PBEsol run on hexagonal YC2 (P6/mmm), on the lattice of YB2 finished: density of states within about 0.2 eV of the Fermi level = 0.456 states/eV per atom, Drude plasma energy (mean over directions) = 7.310 eV, Drude plasma energy (in the basal plane) = 8.119 eV, Drude plasma energy (along c) = 5.336 eV, resistivity times mean free path, ρλ (mean over directions) = 7.054 10⁻¹⁶ Ω m², resistivity times mean free path, ρλ (in the basal plane) = 5.812 10⁻¹⁶ Ω m²
PBEsol run on tetragonal TiAgCu2 (I-4m2), on the lattice of TiAgAl2 finished: density of states within about 0.2 eV of the Fermi level = 0.941 states/eV per atom, mean Fermi velocity = 2.403 10⁵ m/s, spin polarisation near the Fermi level = 25.19 %, largest spin moment on one atom = 0.468 μB, Drude plasma energy (mean over directions) = 3.471 eV, Drude plasma energy (in the basal plane) = 4.041 eV
AM05 run on anti-rutile Ti2N, +3.6% biaxial strain in the (001) plane finished: density of states within about 0.2 eV of the Fermi level = 0.498 states/eV per atom
LDA run on rhombohedral ZrTiC (R3m) finished: density of states within about 0.2 eV of the Fermi level = 0.508 states/eV per atom, mean Fermi velocity = 3.368 10⁵ m/s
PBE run on TiNbCAs (P4/mmm) finished: density of states within about 0.2 eV of the Fermi level = 0.570 states/eV per atom, mean Fermi velocity = 5.301 10⁵ m/s
r²SCAN run on hcp Y (P63/mmc) finished: density of states within about 0.2 eV of the Fermi level = 1.868 states/eV per atom, shear modulus (Hill average) = 24.80 GPa, Young's modulus (Hill average) = 61.80 GPa, elastic constant C11 = 77.33 GPa, elastic constant C12 = 28.58 GPa, elastic constant C13 = 19.54 GPa [measured: shear modulus 25.5 GPa (α), Young's modulus 63.5 GPa (CRC handbook value), C11 77.9 GPa (hexagonal, single crystal, 298 K, adiabatic), C12 28.5 GPa (hcp, single crystal, 350 K), C13 21 GPa]
r²SCAN run on tetragonal ordered Ta0.75Nb0.25C (P4/mmm) finished: density of states within about 0.2 eV of the Fermi level = 0.300 states/eV per atom, shear modulus (Hill average) = 219.2 GPa, Young's modulus (Hill average) = 539.3 GPa, elastic constant C11 = 611.8 GPa, elastic constant C12 = 254.8 GPa, elastic constant C13 = 128.1 GPa
LDA run on cubic HfCl2 (Fm-3m) finished: density of states within about 0.2 eV of the Fermi level = 1.268 states/eV per atom, mean Fermi velocity = 2.073 10⁵ m/s, Drude plasma energy (mean over directions) = 3.097 eV, resistivity times mean free path, ρλ (mean over directions) = 12.01 10⁻¹⁶ Ω m²
PBE run on tetragonal W2Ag (I4/mmm) finished: density of states within about 0.2 eV of the Fermi level = 0.621 states/eV per atom
PBEsol run on B20 PtAl (P213), at 7.5 GPa finished: density of states within about 0.2 eV of the Fermi level = 0.192 states/eV per atom, shear modulus (Hill average) = 91.78 GPa, Young's modulus (Hill average) = 244.0 GPa, elastic constant C11 = 371.8 GPa, elastic constant C12 = 171.9 GPa, elastic constant C44 = 86.70 GPa
PBEsol run on hexagonal VB2 finished: density of states within about 0.2 eV of the Fermi level = 0.391 states/eV per atom, mean Fermi velocity = 5.065 10⁵ m/s, shear modulus (Hill average) = 257.0 GPa, Young's modulus (Hill average) = 599.8 GPa, elastic constant C11 = 713.4 GPa, elastic constant C12 = 126.3 GPa [measured: Young's modulus 510 GPa]
r²SCAN run on NaCl-type ScP finished: density of states within about 0.2 eV of the Fermi level = 0.104 states/eV per atom, Drude plasma energy (mean over directions) = 2.680 eV, resistivity times mean free path, ρλ (mean over directions) = 49.82 10⁻¹⁶ Ω m²
r²SCAN run on hexagonal Os (P63/mmc), at 6 GPa finished: density of states within about 0.2 eV of the Fermi level = 0.544 states/eV per atom, mean Fermi velocity = 8.343 10⁵ m/s, Drude plasma energy (mean over directions) = 8.736 eV, Drude plasma energy (in the basal plane) = 8.206 eV, Drude plasma energy (along c) = 9.709 eV, resistivity times mean free path, ρλ (mean over directions) = 5.524 10⁻¹⁶ Ω m²
LDA run on TiNb3 (P4/mmm), on the lattice of TiW3 finished: density of states within about 0.2 eV of the Fermi level = 1.531 states/eV per atom, mean Fermi velocity = 4.315 10⁵ m/s
PBE run on tetragonal RhO2 (P42/mnm), on the lattice of IrO2 finished: density of states within about 0.2 eV of the Fermi level = 0.666 states/eV per atom
LDA run on cubic InRh (Pm-3m), on the lattice of YRh finished: density of states within about 0.2 eV of the Fermi level = 0.674 states/eV per atom, mean Fermi velocity = 3.693 10⁵ m/s, Drude plasma energy (mean over directions) = 4.497 eV, resistivity times mean free path, ρλ (mean over directions) = 12.51 10⁻¹⁶ Ω m²
LDA run on Al (Fm-3m) finished: density of states within about 0.2 eV of the Fermi level = 0.385 states/eV per atom, mean Fermi velocity = 15.06 10⁵ m/s, Drude plasma energy (mean over directions) = 12.60 eV, resistivity times mean free path, ρλ (mean over directions) = 4.922 10⁻¹⁶ Ω m² [measured: plasma energy 14.76 eV (Drude fit to measurements, epsilon infinity taken as 1), product of resistivity and mean free path 7.6 10⁻¹⁶ Ω m² (single crystal, by Fuchs' model, residual resistivity against thickness)]
PBEsol run on L12 HfIr3 finished: density of states within about 0.2 eV of the Fermi level = 0.680 states/eV per atom, mean Fermi velocity = 5.067 10⁵ m/s, Drude plasma energy (mean over directions) = 6.019 eV, resistivity times mean free path, ρλ (mean over directions) = 7.832 10⁻¹⁶ Ω m²
AM05 run on rhombohedral Ti2CO (R-3m), on the lattice of Ti2CN finished: density of states within about 0.2 eV of the Fermi level = 0.401 states/eV per atom, mean Fermi velocity = 5.071 10⁵ m/s
rev-vdW-DF2 run on tetragonal TiCd (P4/nmm) finished: density of states within about 0.2 eV of the Fermi level = 0.657 states/eV per atom, mean Fermi velocity = 3.400 10⁵ m/s
r²SCAN run on tetragonal ordered Hf0.5Ti0.5C (I41/amd) finished: density of states within about 0.2 eV of the Fermi level = 0.124 states/eV per atom, shear modulus (Hill average) = 185.9 GPa, Young's modulus (Hill average) = 446.5 GPa, elastic constant C11 = 508.0 GPa, elastic constant C12 = 114.2 GPa, elastic constant C13 = 120.6 GPa
rSCAN run on tetragonal WSiC2 (P-4m2) finished: density of states within about 0.2 eV of the Fermi level = 0.668 states/eV per atom, mean Fermi velocity = 4.049 10⁵ m/s
WC run on tetragonal Zr2Ni (I4/mcm) finished: density of states within about 0.2 eV of the Fermi level = 1.027 states/eV per atom
PBEsol run on CoAs (P63/mmc) finished: density of states within about 0.2 eV of the Fermi level = 0.620 states/eV per atom, mean Fermi velocity = 5.010 10⁵ m/s, shear modulus (Hill average) = 83.11 GPa, Young's modulus (Hill average) = 216.9 GPa, elastic constant C11 = 268.6 GPa, elastic constant C12 = 156.5 GPa
r²SCAN run on V2CN (P3m1), on the lattice of Nb2CN finished: density of states within about 0.2 eV of the Fermi level = 0.710 states/eV per atom, mean Fermi velocity = 1.359 10⁵ m/s, spin polarisation near the Fermi level = 99.87 %, largest spin moment on one atom = 1.615 μB
LDA run on RhCuAl2 (Fm-3m) finished: density of states within about 0.2 eV of the Fermi level = 0.342 states/eV per atom, mean Fermi velocity = 8.601 10⁵ m/s, shear modulus (Hill average) = 55.76 GPa, Young's modulus (Hill average) = 151.8 GPa, elastic constant C11 = 209.3 GPa, elastic constant C12 = 169.5 GPa
LDA run on B2 CaPd (remark: doubtful: the k-mesh, or the interpolation on it, may be too coarse) finished: density of states within about 0.2 eV of the Fermi level = 0.390 states/eV per atom, mean Fermi velocity = 6.030 10⁵ m/s
LDA run on L12 TiPd3 (Pm-3m) (remark: doubtful) finished: density of states within about 0.2 eV of the Fermi level = 0.319 states/eV per atom
WC run on tetragonal ordered Cd0.5Zn0.5O (I41/amd) finished: density of states within about 0.2 eV of the Fermi level = 0.015 states/eV per atom
LDA (VWN) run on fcc Tc finished: density of states within about 0.2 eV of the Fermi level = 1.089 states/eV per atom, mean Fermi velocity = 6.949 10⁵ m/s, Drude plasma energy (mean over directions) = 10.69 eV, resistivity times mean free path, ρλ (mean over directions) = 3.413 10⁻¹⁶ Ω m²
r²SCAN run on IrO2 (P42/mnm) finished: density of states within about 0.2 eV of the Fermi level = 0.478 states/eV per atom, Drude plasma energy (mean over directions) = 3.905 eV, Drude plasma energy (in the basal plane) = 4.229 eV, Drude plasma energy (along c) = 3.157 eV, resistivity times mean free path, ρλ (mean over directions) = 12.04 10⁻¹⁶ Ω m², resistivity times mean free path, ρλ (in the basal plane) = 10.69 10⁻¹⁶ Ω m²
PBE run on tetragonal CaRh2P2 (I4/mmm), on the lattice of BaRh2P2 finished: density of states within about 0.2 eV of the Fermi level = 0.700 states/eV per atom